Computed values

Compound; Symmetry; System; Functional; Atomic volume [Å³/atom]; experiment
D0a Ni3Mo; -; +2.4% equibiaxial strain in (010); DFT-PBEsol; 12; unstrained Ni3Mo (Pmmn): volume = 11.90 Å³/atom (diffraction)
Al5Cu2Ni2Ir; P4mm, No. 99; -; vdW-DF-cx; 13; -
PdSi; P63/mmc, No. 194; under 3 GPa pressure; OFR2; 15; PdSi (Pnma) at ambient pressure: volume = 14.51 Å³/atom (diffraction)
CdSr3O4; Pm-3m, No. 221; -; SevenNet-0 (machine-learned potential); 17; -
Cu2PtPdO4; P2/m, No. 10; -; BEEF-vdW; 12; -
ZnAl4As4S; R3m; -3.6% biaxial strain in the (0001) plane; DFT-r2SCAN; 21; -
NbAl2Hf2N5; R-3m, No. 166; -; DFT-PBEsol; 10; -
ordered Si0.5Ge0.5; I-4m2, No. 119; -; AM05; 17; -
Ag7Cu; I4/mmm; -; GFN1-xTB (tight binding); 18; -
RuTiSi; Pnma, No. 62; -2% strain applied along the [010] axis; PET-MAD-S 1.6 (machine-learned potential); 14; unstrained RuTiSi (Ima2): volume = 14.16 Å³/atom (diffraction)
Ag; -; +1.5% equibiaxial strain in (110); SCC-DFTB (tight binding); 19; unstrained Ag (Fm-3m): volume = 16.87 Å³/atom (diffraction)
Ni3Pt3Ti2; Pmmm, No. 47; -0.5% strain applied along the [010] axis; PET-OMat-S (machine-learned potential); 14; -
YMn2GeSi; I4mm; -; DFT (LDA); 15; -
Bi4Ir4TeS3; R3, No. 146; -; DFT-r2SCAN; 21; -
PbSnGePAs; P1; -; optB86b-vdW; 27; -
IrTiGe; P-62m, No. 189; -; DFT-HSE06; 15; -